## C$_{15}$H$_{18}$ClF$_{2}$NO (C2)
r²SCAN+rVV10 results
valence-band separation E$_{v1}$ − E$_{v2}$: 0.01 eV

## GaCu$_{3}$Ti (Cmcm)
r2SCAN results
elastic stiffness C11: 260 GPa
elastic stiffness C12: 143 GPa
elastic stiffness C13: 59.2 GPa
elastic stiffness C22: 164 GPa
elastic stiffness C23: 136 GPa
elastic stiffness C33: 258 GPa

## Y2Ni2Te (P-6m2)
r2SCAN results
Y-4d N(E$_{F}$) per eV per Y atom: 0.98
Ni-3d N(E$_{F}$) per eV per Ni atom: 0.92
Te-5s N(E$_{F}$) per eV per Te atom: 0.013
Te-5p N(E$_{F}$) per eV per Te atom: 0.10

## SnGa$_{3}$Au$_{4}$Ba$_{2}$ (P-4m2)
r2SCAN results
resistivity × MFP, worst axis: 39.7 ×10⁻¹⁶ Ω m²

## ZnLi$_{2}$Rb$_{3}$F$_{9}$ (P-3m1)
r2SCAN results
unscreened Drude plasma frequency ħω_p: 0.58 eV
minimum principal-axis bare plasma energy ħω_p,min: 0.52 eV
first (lowest) plasmon energy: 0.89 eV
transparency bandwidth above the plasmon resonance: 0.00 eV
solar absorptance α$_{s}$ (opaque): 84 %
daylight transmission at 10 nm thickness: 98 %

## GaIrNiMg (F-43m)
r2SCAN results
magnetization M: 0.1 μ_B/atom

## SrRh2SiAs (I4mm)
r2SCAN results
avg. Im ε$_{inter}$ for λ from 800 to 2500 nm: 23

## ZnZrMgSc (P4mm)
r2SCAN results
real dielectric function ε$_{1}$(633 nm): -3.7
imaginary permittivity ε″ at 633 nm: 22

## PtRaPoO$_{6}$ (P312)
r²SCAN shifted to the HSE06 gap results
n(E ⊥ c) at 589 nm: 2.64
real part of the refractive index for E ∥ c at 589 nm: 2.12

## Rb2AgCrCl6 (Fm-3m)
r²SCAN+U+rVV10 results
mean Bader basin volume V$_{Bader}$ of Rb: 27.4 Å3
mean Bader basin volume V$_{Bader}$ of Ag: 17.5 Å3
mean Bader basin volume V$_{Bader}$ of Cr: 9.2 Å3
mean Bader basin volume V$_{Bader}$ of Cl: 28.3 Å3

## Y$_{5}$GeAs$_{4}$ (I4/m)
r2SCAN results
wavelength of the reflectance dip: 490 nm
reflectance at the dip: 30 %

## Al$_{2}$GaIrSc$_{3}$Ge$_{2}$ (Amm2)
r2SCAN results
germanium 4p occupation number per atom: 3.2
Ge 4p-band center vs. E$_{F}$ (occupied states): -3.51 eV

## C$_{10}$H$_{18}$MnN$_{2}$O$_{8}$ (P2$_{1}$/c)
r²SCAN+rVV10 results
V$_{zz}$(N): -7.16 ×10²¹ V/m²
asymmetry parameter of the electric field gradient at N: 0.10
magnitude of C$_{Q}$(N): 3.54 MHz
highest NQR transition frequency for N: 2.74 MHz
V$_{zz}$(Mn): -2.25 ×10²¹ V/m²
asymmetry parameter of the electric field gradient at Mn: 0.43

## HfHo$_{2}$Cs$_{2}$S$_{6}$ (C2/m)
r²SCAN+rVV10 results
valence-band separation E$_{v1}$ − E$_{v2}$: 0.00 eV

## La3Ni2Zn2 (C2/m)
r2SCAN results
V/N: 24 Å³ per atom

## AuCuTeSe$_{3}$ (P2$_{1}$/m)
r2SCAN results
tellurium 5p occupation number per atom: 4.4
Te 5p-band center vs. E$_{F}$ (occupied states): -2.85 eV
selenium 4p occupation number per atom: 4.3
Se 4p-band center vs. E$_{F}$ (occupied states): -3.81 eV

## KZn(HSO4)(SO4)·2H2O (P1)
r2SCAN results
mean Bader basin volume V$_{Bader}$ of K: 20.3 Å3
mean Bader basin volume V$_{Bader}$ of Zn: 8.7 Å3
mean Bader basin volume V$_{Bader}$ of H: 1.8 Å3
mean Bader basin volume V$_{Bader}$ of S: 3.5 Å3
mean Bader basin volume V$_{Bader}$ of O: 16.0 Å3

## Ni$_{2}$Rb$_{3}$Cl$_{8}$ (C2)
r²SCAN+U+rVV10 results
first-neighbor distance r(Ni–Cl): 2.20 Å
first-neighbor distance r(Rb–Cl): 3.20 Å

## C20H14ClNO2 (P-1)
r²SCAN+rVV10 results
electron effective mass m$_{e}$* at 2° from a: 4.8 m0

## MgS (P6$_{3}$mc)
r2SCAN results
E$_{hull}$: 27 meV per atom
E$_{coh}$ per atom: 3.98 eV atom⁻¹
ρ$_{calc}$: 2.06 g cm⁻³
experiment: MgS (Fm-3m): cohesive energy 4.04 eV per atom (with the zero-point energy taken out); MgS (NaCl type, Fm-3m): density 2.66 g/cm³

## Ti5Ga4 (P63/mcm)
r2SCAN results
N(E$_{F}$): 0.84 per eV per atom

## Ga$_{5}$Ir$_{4}$Ru (P4/mmm)
r2SCAN results
unscreened Drude plasma frequency ħω_p: 4.94 eV
minimum principal-axis bare plasma energy ħω_p,min: 4.58 eV
first (lowest) plasmon energy: 20.11 eV
solar absorptance α$_{s}$ (opaque): 46 %
daylight transmission at 10 nm thickness: 30 %
spectral width of the indefinite-permittivity range: 0.00 eV

## Al$_{4}$Co$_{5}$Si (P4/mmm)
r2SCAN results
mean Bader effective charge Q$_{B}$ of Co: -1.72 e
mean Bader effective charge Q$_{B}$ of Al: 2.06 e
mean Bader effective charge Q$_{B}$ of Si: 0.38 e

## Hf3Zr3TaN8 (R-3m)
r2SCAN results
mean Bader basin volume V$_{Bader}$ of Hf: 10.9 Å3
mean Bader basin volume V$_{Bader}$ of Zr: 11.6 Å3
mean Bader basin volume V$_{Bader}$ of Ta: 9.9 Å3
mean Bader basin volume V$_{Bader}$ of N: 13.3 Å3